When Sc$_4$AuGa$_3$ intermetallic in P4/mmm, no. 123 is calculated with DFT (PBEsol) (remark: without LO-TO splitting), the highest zone-center phonon is 269 cm⁻¹.

In the lab, unstrained MoS2 (P63/mmc) shows a highest zone-centre phonon of 470 cm⁻¹ (300 K, infrared reflectivity). We ran HSE06+D3 on 3R-molybdenum disulfide in R3m, no. 160 (+1.2% [1$\bar{1}$00]/[0001] shear strain) (remark: without LO-TO splitting) and found that its highest zone-center phonon is 495 cm⁻¹.

Experimentally, InGaP2 (alloy, F-43m) has a highest zone-centre phonon of 372 cm⁻¹ (infrared transmission). When indium gallium phosphide (InGaP$_2$) in R3m, no. 160 is calculated with PET-MAD-S 1.6 (machine-learned potential) (remark: without LO-TO splitting), the highest zone-center phonon is 371 cm⁻¹.

When unstrained Al2O3 (corundum, R-3c) is measured, the highest zone-centre phonon is 751 cm⁻¹ (ceramic, Raman backscattering). When alumina in Cmc2$_1$, no. 36 (+1% (001) biaxial strain) is calculated with DFT (PBEsol) (remark: without LO-TO splitting), the highest zone-center phonon is 1023 cm⁻¹.

We ran SevenNet-0 (machine-learned potential) on Sr2ZnO3 in Immm (remark: without LO-TO splitting) and found that its highest zone-center phonon is 424 cm⁻¹.

When K2NiF4-type barium orthoplumbate is calculated with r2SCAN meta-GGA (remark: without LO-TO splitting), the highest zone-center phonon is 557 cm⁻¹.

When lutetium indium tin oxide (Lu$_2$InSn$_3$O$_6$) in C2/m, no. 12 (-2% (010) biaxial strain) is calculated with DFT (PBEsol) (remark: without LO-TO splitting), the highest zone-center phonon is 572 cm⁻¹.

We ran HSE06+D3(BJ) on In$_3$Ga$_5$Se$_5$S$_3$ in P3m1, no. 156 (external pressure of 2 GPa) (remark: without LO-TO splitting) and found that its highest zone-center phonon is 341 cm⁻¹.

Experimentally, InAs (P63mc) has a highest zone-centre phonon of 217.2 cm⁻¹ (nanostructure, 78 K, Raman scattering). When WZ indium arsenide (+0.8% uniaxial deformation along [0001]) is calculated with GFN1-xTB (tight binding) (remark: without LO-TO splitting), the highest zone-center phonon is 231 cm⁻¹.

When zirconium sulfide (Zr$_2$S) in P6$_3$/mmc, no. 194 is calculated with r2SCAN meta-GGA (remark: without LO-TO splitting), the highest zone-center phonon is 318 cm⁻¹.

When Cd5HgSe4Te2 in P3m1 (+3% uniaxial strain along [11-20]) is calculated with DFT (PBEsol) (remark: without LO-TO splitting), the highest zone-center phonon is 189 cm⁻¹.

When Au$_2$BrI in P4$_2$cm, no. 101 is calculated with PBEsol+D3(BJ) (remark: without LO-TO splitting), the highest zone-center phonon is 236 cm⁻¹.

When Zn3V2O8 in P-1 (at 15 GPa) is calculated with Hartree-Fock (remark: without LO-TO splitting), the highest zone-center phonon is 1050 cm⁻¹.

We ran DFT (PBEsol) on HfTaWMo intermetallic in Cmm2, no. 35 (remark: without LO-TO splitting) and found that its highest zone-center phonon is 198 cm⁻¹.

We ran HSE06 hybrid DFT on titanium tantalum gallium carbide (TiTaGaC) in P$\bar{3}$m1, no. 164 (+1.5% (0001) biaxial strain) (remark: without LO-TO splitting) and found that its highest zone-center phonon is 688 cm⁻¹.

We ran SevenNet-l3i5 (machine-learned potential) on MoCu$_2$Al intermetallic in P4/mmm, no. 123 (remark: without LO-TO splitting) and found that its highest zone-center phonon is 292 cm⁻¹.

We ran DFT-LDA on Li$_4$NI in P4/nmm, no. 129 (remark: without LO-TO splitting) and found that its highest zone-center phonon is 715 cm⁻¹.

We ran HSE06 hybrid DFT on MgAlGaSnAs$_4$ in I$\bar{4}$, no. 82 (external pressure of 2 GPa) (remark: without LO-TO splitting) and found that its highest zone-center phonon is 350 cm⁻¹.

When Mg$_2$Cd$_2$Hg$_2$TeS$_5$ in C2, no. 5 (+3% uniaxial deformation along [010]) is calculated with MACE-MPA-0 (machine-learned potential) (remark: without LO-TO splitting), the highest zone-center phonon is 309 cm⁻¹.

We ran BEEF-vdW on potassium vanadium chloride (KVCl$_6$) in R$\bar{3}$, no. 148 (remark: without LO-TO splitting) and found that its highest zone-center phonon is 331 cm⁻¹.

We ran PET-OMAD-S (machine-learned potential) on TaNbSi$_2$P$_2$ in P4mm, no. 99 (remark: without LO-TO splitting) and found that its highest zone-center phonon is 463 cm⁻¹.

We ran SevenNet-0 (machine-learned potential) on cesium rubidium magnesium hydride (Cs$_2$RbMg$_3$H$_9$) in R$\bar{3}$m, no. 166 (-1% uniaxial deformation along [11$\bar{2}$0]) (remark: without LO-TO splitting) and found that its highest zone-center phonon is 1082 cm⁻¹.

We ran PET-OMat-S (machine-learned potential) on Zr$_8$LiPdAg$_2$ intermetallic in I4/mmm, no. 139 (+4.5% [100]/[001] shear strain) (remark: without LO-TO splitting) and found that its highest zone-center phonon is 395 cm⁻¹.

When BaMgPd$_2$ intermetallic in R$\bar{3}$m, no. 166 is calculated with DFT (PBEsol) (remark: without LO-TO splitting), the highest zone-center phonon is 284 cm⁻¹.

When WMoPt$_2$ intermetallic in P4/mmm, no. 123 is calculated with DFT (PBEsol) (remark: without LO-TO splitting), the highest zone-center phonon is 223 cm⁻¹.

We ran DFT (PBEsol) on lanthanum copper oxide (LaCuO$_3$) in R$\bar{3}$c, no. 167 (+2.4% uniaxial deformation along [11$\bar{2}$0]) (remark: without LO-TO splitting) and found that its highest zone-center phonon is 589 cm⁻¹.

When Zn$_4$Sn$_3$GeN$_8$ in P1, no. 1 (external pressure of 15 GPa) is calculated with HSE06 hybrid DFT (remark: without LO-TO splitting), the highest zone-center phonon is 798 cm⁻¹.

We ran DFT (PBEsol) on indium aluminum arsenide (In$_2$Al$_5$As$_7$) in R3m, no. 160 (remark: without LO-TO splitting) and found that its highest zone-center phonon is 377 cm⁻¹.

When Pt$_6$SnPb$_5$ intermetallic in R32, no. 155 ((0001)-plane biaxial strain: -2.25%, cell clamped out of plane) is calculated with DFT (PBEsol) (remark: without LO-TO splitting), the highest zone-center phonon is 184 cm⁻¹.

We ran MACE-MPA-0 (machine-learned potential) on CoPdAg$_2$In intermetallic in P3m1, no. 156 (+1.6% (0001) biaxial strain) (remark: without LO-TO splitting) and found that its highest zone-center phonon is 178 cm⁻¹.

When Ga$_3$AlN$_3$Sb in Amm2, no. 38 is calculated with HSE06 hybrid DFT (remark: without LO-TO splitting), the highest zone-center phonon is 557 cm⁻¹.

We ran SevenNet-l3i5 (machine-learned potential) on Mg$_6$InSn intermetallic in P4/mmm, no. 123 (remark: without LO-TO splitting) and found that its highest zone-center phonon is 203 cm⁻¹.